Calculated properties

When La2NiZnS6 in R-3 is calculated with r2SCAN, the density of states at the Fermi level is 0.329 states/eV per atom.
When TiSnS3Se in P3m1 is calculated with PBE+D3(BJ), the bulk modulus is 39 GPa.
When zinc-blende BP in F-43m (-4.5% biaxial strain in the (111) plane, other dimensions held) is calculated with PBEsol (remark: without LO-TO splitting), the top optical phonon is 897 cm⁻¹. In the lab, unstrained BP (zinc blende, F-43m) shows a highest zone-centre phonon of 794 cm⁻¹ (300 K, Raman scattering).
We ran r2SCAN on TiVSiGe in Pmm2 (+3.6% biaxial strain in the (001) plane) (remark: doubtful: it relaxed to a cell whose proportions differ from the given one's by over 8%) and found that its density of states within about 0.2 eV of the Fermi level is 0.662 states/eV per atom, its energy relative to the unstrained cell is 30.95 meV/atom and its mean in-plane stress, positive in tension is 8.229 GPa.
We ran PBEsol on HfNb3O8 in Cm (on the lattice of HfTi3O8) and found that its mean distance to the nearest neighbour is 1.912 Å and its mean distance from the Nb site to its first shell of neighbours is 2.012 Å.
When TaNb2N3 in C2/m (at 10 GPa) is calculated with r2SCAN, the longest distance from Ta to its first shell of neighbours is 2.175 Å and the change in volume is -3.064 %.
When HfNbN2 in Imma is calculated with PET-OMat-S (machine-learned potential), the volume is 11.4 Å³ per atom.
We ran r²SCAN+rVV10 on SrPbCd4O6 in Cmmm (remark: doubtful: it includes the strain energy of another functional's geometry) and found that its energy of formation is -1.31 eV per atom.
When SiO2 in C2 is calculated with PBE, the shortest distance from Si to another atom is 1.616 Å.
When Mg4V2O9 in P-3c1 is calculated with PBE, the volume is 10.2 Å³ per atom.
When LiCaAlF6 in P-31c (+0.75% biaxial strain in the (0001) plane) is calculated with LDA (remark: doubtful), the hole mass (harmonic mean over directions) is 7.180 m_e.
When Li4Fe4As3Bi in P4mm (spins ferromagnetic) is calculated with AM05, the density of states within about 0.4 eV of the Fermi level is 0.695 states/eV per atom, the spin polarisation near the Fermi level is -27.85 % and the largest spin moment on one atom is 0.394 μB.
When Al8C3Si3 in Cm (+1% biaxial strain in the (001) plane) is calculated with PBEsol, the density of states within about 0.4 eV of the Fermi level is 0.209 states/eV per atom, the energy relative to the unstrained cell is 1.328 meV/atom and the mean in-plane stress, positive in tension is 1.586 GPa.
We ran PBE+U on Ba2CoReO6 in I4/mmm (on the lattice of Sr2CoReO6) and found that its largest spin moment on one atom is 2.751 μB.
We ran LDA on SnO2 in Fd-3m and found that its density is 3.008 g/cm³, its mean distance to the nearest neighbour is 1.890 Å, its lattice constant a is 8.731 Å and its mean distance from the Sn site to its 4 nearest neighbours is 1.890 Å. Measurements on SnO2 (phase not stated) find a density of 6950 kg/m³ (tetragonal).
We ran GFN1-xTB (tight binding) on a nanosheet of PtS2 and found that its calculated smallest direct gap is 1.566 eV.
We ran PBEsol on a nanosheet of MoSSe (+2% biaxial strain in its plane) (remark: without LO-TO splitting) and found that its top optical phonon is 433 cm⁻¹.
We ran PBEsol on ordered Sn0.5Si0.5O2 in I-4 (on the lattice of GeSiO4) and found that its mean electron mass is 0.53 electron masses.
When marcasite-type RuSb2 (+1.5% biaxial strain in the (100) plane) is calculated with PBE, the lowest optical phonon at the zone centre (negative if imaginary) is 86.25 cm⁻¹.
When CaMnPb2 in I4/mmm is calculated with PBE (remark: not the ground state), the volume is 27.1 Å³ per atom.
We ran TPSS on HfNb5CN5 in P3m1 (at 4 GPa) and found that its density of states within about 0.4 eV of the Fermi level is 0.399 states/eV per atom.
We ran RPBE on Na2AuP in Cmcm and found that its calculated smallest direct gap is 0.439 eV.
When ordered Sn0.4Ge0.6S0.4Te0.6 in Cm (-0.8% uniaxial strain along [010]) is calculated with PBEsol, the energy relative to the unstrained cell is 0.378 meV/atom and the uniaxial stress, positive in tension is -0.551 GPa.
We ran r²SCAN+rVV10 on Mo2S2SeTe in P3m1 (+1% biaxial strain in the (0001) plane) (remark: without LO-TO splitting) and found that its top optical phonon is 430 cm⁻¹.
We ran PBE on KLaTi2O6 in P4/mmm and found that its density is 5.025 g/cm³ and its mean distance to the nearest neighbour is 2.124 Å.
We ran PBEsol on Ce3ZrO8 in C2/c (+2.4% biaxial strain in the (010) plane) and found that its volume is 13.1 Å³ per atom.
When TiWCN in Pmm2 is calculated with r2SCAN, the density of states within about 0.2 eV of the Fermi level is 0.607 states/eV per atom and the mean Fermi velocity is 2.560 10⁵ m/s.
We ran PBEsol on SbO2 in I4_1/amd and found that its energy of formation is -1.21 eV per atom. Measurements on Sb2O4 (cervantite, Pna21) find a formation enthalpy of -907.5 kJ/mol (298.15 K).
When thortveitite-type Mg2As2O7 is calculated with PBEsol, the mean electron mass is 0.40 electron masses.
We ran r2SCAN on Zr4HfN5 in R-3m and found that its density of states within about 0.2 eV of the Fermi level is 0.315 states/eV per atom.
We ran MACE-MPA-0 (machine-learned potential) on ordered In0.5Ga0.5P in P3m1 (-1.5% biaxial strain in the (10-10) plane) and found that its volume is 23.4 Å³ per atom.
When LaNi2Sn2 in I4/mmm is calculated with PBEsol, the volume is 20.3 Å³ per atom.